Calculated properties

- SnHfS2Se2 (P-3m1, no. 164), using the SnPtS2Se2 cell parameters: PBE+D3(BJ) mean nearest-neighbour distance 2.612 Å, ⟨d⟩ from the Hf site to its 6 NNs 2.648 Å
- κ-Hf9W4Ni: DFT (PBE) formation energy -0.16 eV per atom
- ytterbium carbide (YbC6) (P6_3/mmc, no. 194), (0001) biaxial strain, ε_∥ = -2.25%, ε_⊥ = 0: DFT (r2SCAN) density of electronic states g(E) within roughly 0.4 eV on either side of the Fermi level 0.293 states/eV per atom, strain-induced change in total energy 29.01 meV atom⁻¹, average of the two in-plane principal stresses (tension taken as positive) -21.26 GPa
- V-Pb compound V3Pb (P6_3/mmc, no. 194), (0001) biaxial strain, ε_∥ = +1%, ε_⊥ = 0: DFT-LDA density of electronic states g(E) within roughly 0.2 eV on either side of the Fermi level 1.410 states/eV per atom
- Nb-Ru-Co compound Nb2Ru3Co3 (P-4m2, no. 115): DFT (PBE) density of electronic states g(E) within roughly 0.2 eV on either side of the Fermi level 1.075 states/eV per atom
- mercury antimonide (HgSb4) (P2_1/c, no. 14): DFT (PBE) (remark: without LO-TO splitting) top zone-centre optical mode 163 cm-1
- Mg2CdPAs (P3m1, no. 156), (0001)-plane biaxial strain: -1.2%: PBE0@PBE calculated E_gap 1.75 eV
- SnGeO3 (Amm2, no. 38): DFT (PBEsol) electron effective mass m* 0.37 m₀
- calcium zirconium trioxide (CaZrO3) (P4mm, no. 99): SevenNet-l3i5 (machine-learned potential) bulk modulus B_0 91 GPa [observed: CaZrO3 (Pnma): bulk modulus = 154 GPa (high-pressure diffraction)]
- zinc hexafluorostannate (ZnSnF6) (Pm, no. 6), (100)-plane biaxial strain: -3%: DFT (PBE) lattice parameter along the a axis 4.234 Å, lattice parameter b 5.517 Å, lattice parameter c 4.899 Å, ρ_calc 4.733 g/cc, mean nearest-neighbour distance 1.943 Å, minimum first-shell coordination distance d_min of Zn 1.838 Å
- lutetium gallium yttrium nitride (LuGaYN3) (Imm2, no. 44): DFT (PBE) (remark: doubtful) directionally averaged hole effective mass (harmonic mean) 0.497 m₀
- In2Ga2Al3P7 (I-4m2), -2% uniaxial strain along [001]: SevenNet-l3i5 (machine-learned potential) volume per atom 22.2 Å³/atom
- indium aluminum antimonide (InAlSb2) (P3m1, no. 156), (0001)-plane biaxial strain: +0.5%: PET-OMAD-S+D3(BJ) (machine-learned potential) volume per atom 30.8 Å³/atom
- molybdenum zirconium nitride (MoZrN2) (P6_3/mmc, no. 194), using the MoRuN2 cell parameters: DFT (r2SCAN) (remark: doubtful) density of electronic states g(E) within roughly 0.2 eV on either side of the Fermi level 0.303 states/eV per atom
- Pb2STe (Pmm2, no. 25), (100)-plane biaxial strain: -1.5%: GLLB-SC electron effective mass m* 0.23 m₀
- Mn-Pd-Co-Ni compound MnPdCoNi5 (Pmm2, no. 25): LAK (remark: doubtful: it includes the strain energy of another functional's geometry) formation energy 0.01 eV per atom
- HfSnO4 (Cmmm), +2% uniaxial strain along [100]: DFT-LDA calculated min. direct gap 1.903 eV
- HfSiC2 (P6_3mc, no. 186): DFT (r2SCAN) (remark: doubtful) formation energy -0.21 eV per atom
- titanium gallium antimonide (TiGaSb) (Fdd2, no. 43), under +2.25% shear between [001] and [010]: MACE-MPA-0 (machine-learned potential) strain-induced change in total energy 0.806 meV atom⁻¹, τ_shear 0.639 GPa
- Mg2SnPBr3 (P4/mmm): SevenNet-l3i5 (machine-learned potential) (remark: without LO-TO splitting) top zone-centre optical mode 185 cm-1
- scandium gallium aluminum nitride (ScGaAl2N4) (Pm, no. 6), (001)-plane biaxial strain: -0.8%: DFT (PBE) lattice parameter along the a axis 5.159 Å, lattice parameter b 3.218 Å, lattice parameter c 5.671 Å, ρ_calc 3.964 g/cc, mean nearest-neighbour distance 1.925 Å, minimum first-shell coordination distance d_min of Sc 2.024 Å
- SbAlO3 (R3m): DFT (PBEsol) calculated E_gap 2.91 eV
- TlGaSeTe (P-6m2): DFT-LDA (remark: doubtful) elastic stiffness c44 9.11 GPa, isotropic Poisson ratio (VRH) 0.297
- CoAg (P-6m2), -2% uniaxial strain along [11-20]: DFT (PBE) net magnetization 0.87 μB/atom
- NbNO (I4_1md, no. 109), external pressure of 16 GPa: DFT (PBE) electron effective mass m* 0.31 m₀
- Ta5NbC2N4 (Cm, no. 8): DFT (PBEsol) (remark: doubtful: it includes the strain energy of another functional's geometry) formation energy -1.02 eV per atom
- rutile SnO2 (P42/mnm), +3% uniaxial strain along [001]: DFT (PBE) (remark: without LO-TO splitting) top zone-centre optical mode 715 cm-1 [observed: unstrained SnO2 (rutile, P42/mnm): highest zone-centre phonon = 777 cm⁻¹ (single crystal, B2g mode)]
- Y-Cu compound YCu (Pm-3m, no. 221), external pressure of 4 GPa: DFT-LDA volume per atom 18.5 Å³/atom
- Fe5Co3PtNi (Amm2), -1% biaxial strain in the (001) plane: DFT (PBEsol) distance from iron to the furthest atom in its first coordination sphere 2.628 Å, out-of-plane strain normal to (001) 1.546 %
- zinc-blende aluminum monophosphide: DFT (PBE) volume per atom 20.9 Å³/atom
- cadmium tin sulfide (CdSnS2) (R-3m, no. 166): DFT (PBEsol) Voigt–Reuss–Hill shear modulus 27.84 GPa, VRH Young's modulus 74.03 GPa, elastic stiffness c11 112.5 GPa, elastic stiffness c12 55.02 GPa, elastic stiffness c13 55.88 GPa
- W2SeTe3 (P3m1, no. 156), (0001)-plane biaxial strain: -0.8%: DFT (PBE) calculated min. direct gap 0.932 eV